DFT results

Within HSE06, tetragonal CaO4Os [#88] (remark: without LO-TO splitting) is found to have an ω_max(Γ) of 899 cm^-1. Within PBEsol, tetragonal Co2RhSn [#123] (remark: without LO-TO splitting) is found to have an ω_max(Γ) of 248 cm^-1. cubic AlFeHfIr [#216] was studied in r2SCAN (remark: without LO-TO splitting), where its ω_max(Γ) equals 297 cm^-1. Within HSE06, tetragonal H6Mg2Sr [#123] (at a pressure of 8 GPa) (remark: without LO-TO splitting) is found to have an ω_max(Γ) of 2118 cm^-1. Within MACE-MPA-0 (machine-learned potential), cubic inverse perovskite Ca3GeO (at a pressure of 8 GPa) (remark: without LO-TO splitting) is found to have an ω_max(Γ) of 406 cm^-1. cubic perovskite SrFeO3 [Pm-3m] was studied in MACE-MPA-0 (machine-learned potential) (remark: without LO-TO splitting), where its ω_max(Γ) equals 410 cm^-1. Measurements on it find a highest zone-centre phonon of 559 cm⁻¹ (cubic perovskite, 300 K, far-infrared ellipsometry). Cd5HgSe4Te2 [P3m1] (+4.5% uniaxial strain along [11-20]) was studied in r2SCAN (remark: without LO-TO splitting), where its ω_max(Γ) equals 190 cm^-1. hcp Fe [P63/mmc] was studied in vdW-DF-cx (remark: without LO-TO splitting), where its ω_max(Γ) equals 375 cm^-1. Within r2SCAN, MoPtAl2 [P4/mmm] (remark: without LO-TO splitting) is found to have an ω_max(Γ) of 362 cm^-1. Within LDA, cubic perovskite BaO3Si [#221] (remark: without LO-TO splitting) is found to have an ω_max(Γ) of 529 cm^-1. trigonal ClI5P3Rh3 [#157] was studied in vdW-DF2 (remark: without LO-TO splitting), where its ω_max(Γ) equals 376 cm^-1. Within PET-OMAD-S (machine-learned potential), hexagonal AsAuCa [#186] (remark: without LO-TO splitting) is found to have an ω_max(Γ) of 221 cm^-1. Within PBEsol, tetragonal Lu2N [#141] (remark: without LO-TO splitting) is found to have an ω_max(Γ) of 424 cm^-1. tetragonal Cd4Co [#87] was studied in PBEsol (remark: without LO-TO splitting), where its ω_max(Γ) equals 204 cm^-1. rhombohedral Mo2V3 [#166] (ε_[0001] = -0.75%, uniaxial) was studied in r2SCAN (remark: without LO-TO splitting), where its ω_max(Γ) equals 278 cm^-1. Within MACE-MPA-0 (machine-learned potential), tetragonal Hg4MgSe5 [#82] (remark: without LO-TO splitting) is found to have an ω_max(Γ) of 241 cm^-1.